Calculated properties

- monoclinic NaAsS2 (space group #6): r²SCAN+rVV10 cell volume per atom 21.9 Å³/atom; vs lab value: NaAsS2 (P21/c): volume 23.13 Å³/atom (diffraction)